Computed values

anduoite (ruthenium diarsenide) / r²SCAN-L / unit-cell edge length a: 5.467 angstrom / cell length b: 6.245 angstrom / lattice parameter c: 3.017 angstrom [measured: a = 5.428, b = 6.183, c = 2.969 Å (diffraction, on the paper's own axes)]
sodium iodide (NaI) (space group Fm3̄m) / B3LYP / static relative permittivity: 9 [measured: static permittivity 7.26 (NaCl type, infrared reflectivity oscillator fit)]